Simulation summary

KLiTe [P4/nmm, #129], +3% isotropic strain within the (001) plane / rev-vdW-DF2 / cell volume per atom 30.4 Å³/atom; vs observed: unstrained KLiTe (P4/nmm): volume = 30.12 Å³/atom (diffraction)
Sb2S3 [C2/m, #12], -3% isotropic strain within the (001) plane / r2SCAN+D3(BJ) (remark: without LO-TO splitting) / highest Γ-point phonon frequency 350 cm⁻¹
Pt3PdGe2Si2 [Pm, #6] / PET-OMAD-S (machine-learned potential) / lowest zone-center optical phonon frequency (negative if imaginary) 46.96 cm⁻¹
Sn2HfRuO6 [Fm-3m] / DFT (PBE) / electronic density of states near the Fermi level (within about 0.2 eV) 0.292 states/eV per atom / spin polarization ratio near the Fermi energy -85.46 % / maximum spin magnetic moment on a single atom 1.358 Bohr magnetons
W4GaS8 [F-43m, #216], under biaxial strain of +1.5% in the (001) plane, other dimensions fixed / GFN1-xTB (tight binding) / energy difference ΔE with respect to the unstrained lattice 2.634 meV atom⁻¹ / half-trace of the in-plane stress tensor (compression negative) 2.800 GPa
Ga2PCl [R-3m] / DFT (PBE) / cell volume per atom 20.7 Å³/atom
TaSi4C3Ge2 [R3m, #160] / rev-vdW-DF2 / cell volume per atom 14.0 Å³/atom
Li9P2N [R-3m, #166], -1.5% isotropic strain within the (10-10) plane / DFT (PBEsol) / cell volume per atom 15.8 Å³/atom
WMo2ReSe8, free-standing 2D crystal / DFT (PBEsol) / electronic density of states near the Fermi level (within about 0.2 eV) 0.409 states/eV per atom
ordered Si0.5Sn0.5 [P6_3/mmc, #194] / DFT (PBE) / cell volume per atom 22.8 Å³/atom
GeSi2N4 [Cc, #9], -1% isotropic strain within the (001) plane / HSE06@PBE / calculated Eg 4.93 eV
Pt4GeSi [C2/m] / PET-OMat-S (machine-learned potential) / cell volume per atom 16.4 Å³/atom